crystal & symmetry & case & theory & remark & volume [Å^3/atom] & experiment \\
\hline
AgSnGaF$_6$ & P3 & (0001) in-plane biaxial strain of +0.75% & r2SCAN+rVV10 & - & 13.1 & - \\
RuIrNi$_2$Al$_4$ & Pmm2 & (001) in-plane biaxial strain of +0.75% & r2SCAN & - & 12.7 & - \\
VCd$_3$ & Pm$\bar{3}$m & - & AM05 & not the ground state & 18.5 & - \\
C$_9$H$_8$BrNO$_2$ & P$\bar{1}$ & pressurized to 8 GPa & HSE06+D3 & - & 8.0 & C9H8BrNO2 (P-1) at ambient pressure: volume = 11.08 Å³/atom (296 K, diffraction) \\
V$_5$Se$_4$ & I4/m & pressurized to 4 GPa & PBEsol & - & 14.9 & - \\
LaY$_3$Ag$_2$ & P4/mmm & - & BEEF-vdW & - & 28.1 & - \\
Ca$_3$Au$_2$Cd$_2$Sb$_4$ & P$\bar{3}$m1 & - & PBEsol & - & 26.1 & - \\
Hf$_2$TiIrO$_8$ & C2/m & (001) in-plane biaxial strain of -1.5% & MACE-MPA-0 (machine-learned potential) & - & 11.8 & - \\
ordered SrS$_{0.25}$Se$_{0.75}$ & Cmmm & - & TM & - & 29.6 & - \\
Sb$_2$AsTe & R$\bar{3}$m & - & HSE06 & - & 27.2 & - \\
Pb3CdSe4 & P4/mmm & P4mm order & PET-OMat-S (machine-learned potential) & - & 28.6 & - \\
PtRuCu2Al6 & P3m1 & - & MACE-MPA-0 (machine-learned potential) & - & 15.5 & - \\
C$_4$H$_9$PO$_4$S & Pc & - & r2SCAN+rVV10 & - & 10.6 & - \\
Ca$_2$PbCl$_6$ & P$\bar{3}$1c & - & rev-vdW-DF2 & - & 28.6 & - \\
CuF$_2$ & P4$_2$/mnm & - & PET-OMat-S (machine-learned potential) & not the ground state & 11.6 & CuF2 (P21/c): volume = 11.57 Å³/atom (diffraction) \\
CrNiGe & P6$_3$/mmc & - & r2SCAN & not the ground state; doubtful & 13.0 & - \\